When FeSi-type ruthenium monosilicide is calculated with r2SCAN, the density ρ is 8.237 g/cm^3, the mean nearest-neighbour distance is 2.378 angstrom, the cell parameter a is 4.705 angstrom and the average nearest-neighbor distance at the 7-coordinate Ru site is 2.529 angstrom. Experiment gives it a density of 8.3 g/cm³ (cubic, T^4) and a = 4.7 Å (cubic, T^4). When Li2BeSiO4 [Pc] (+2.25% uniaxial strain along [010]) is calculated with optB88-vdW, the V/N is 9.2 A^3/atom. Experiment gives unstrained Li2BeSiO4 (Pc) a volume of 8.88 Å³/atom (diffraction). When FeKTe2 [C2/c] (-1.5% (010) biaxial strain) is calculated with PBEsol (remark: doubtful: it includes the strain energy of another functional's geometry), the strain energy per atom is -3.487 meV per atom. When InO4ScZn [R3m] (+1.5% (11-20) biaxial strain) is calculated with LDA, the computed lowest direct bandgap is 1.599 eV. When zirconium silicate [Cmmm] is calculated with HSE06@PBE, the computed Eg is 3.35 eV. In the lab, ZrSiO4 (I41/amd) shows a band gap of 7.1 eV (estimate from synchrotron-excited luminescence spectra). When C3MoN3Ta5 [Imm2] is calculated with PBE (remark: doubtful: it includes the strain energy of another functional's geometry), the enthalpy of formation is -0.77 eV per atom. We ran r2SCAN on 4H-SiC [P63mc] (started as P63mc (form 1)) (remark: doubtful: it includes the strain energy of another functional's geometry) and found that its enthalpy of formation is -0.36 eV per atom. Experimentally, it has a formation enthalpy of -66.6 kJ/mol (4H). When PtSe4Ta [P2/m] is calculated with vdW-DF, the DOS near EF (about ±0.2 eV) is 0.576 states/eV per atom.